DFT (r2SCAN) gives tetragonal Co₄Rh (I4/m) a volume of 11.6 Å³/atom.
r2SCAN+rVV10 gives hexagonal KZnSb (P6₃/mmc) a shear modulus of 22 GPa and a Young's modulus of 54 GPa.
r2SCAN+rVV10 gives rhombohedral RhAs₄ (R3̄m) a volume of 18.8 Å³/atom.
r2SCAN+U gives rhombohedral NaCo(CO₃)₂ (R3̄) an energy to give off O2 of 0.59 eV per molecule and a mass that the first step gives off as O2 of 4.0 %.
DFT (r2SCAN) predicts that monoclinic beryllium orthosilicate (Be₂SiO₄) (P2₁/m) has a bulk modulus of 70 GPa. Experimentally, Be2SiO4 (R-3) has a bulk modulus of 212.8 GPa (isotropic average of measured elastic constants).
r2SCAN+rVV10 gives orthorhombic Nb₂Te₅ (Cmcm) a formation energy of -0.32 eV/atom.
DFT (r2SCAN) predicts that orthorhombic Sc₄ZrN₂ (Immm) has a largest atomic moment of 0.83 μB, a magnetisation of 0.00 T, a size of the spin polarisation at Fermi level of 0.00 % and a lead of parallel spins over the best other order of -11 meV per magnetic atom.
DFT (r2SCAN) gives NdInVN3 (Imm2) (remark: 4f moments left out) a largest atomic moment of 0.23 μB, a magnetisation of 0.00 T, a size of the spin polarisation at Fermi level of 0.00 % and a lead of parallel spins over the best other order of -8 meV per magnetic atom.
r2SCAN+rVV10 predicts that orthorhombic CuSnP (Cmcm) has a magnetic moment of 0.00 μB/atom.
r2SCAN+rVV10 predicts that monoclinic MoMn₃As₃ (P2/m) has a formation energy of -0.35 eV/atom.
r2SCAN+rVV10 gives monoclinic Mn₂CrSbS₆ (C2/c) a largest atomic moment of 4.03 μB, a magnetisation of 0.62 T, a size of the spin polarisation at Fermi level of 96 % and a lead of parallel spins over the best other order of 13 meV per magnetic atom.
r2SCAN+rVV10 gives Be2CON2 (Pmc21) a calculated band gap of 0.79 eV.